Calculated properties

At the r²SCAN+U level, ZrVF6 (space group Fm-3m) shows a cell volume per atom of 17.0 A^3/atom. In the lab, it shows a volume of 16.74 Å³/atom (diffraction).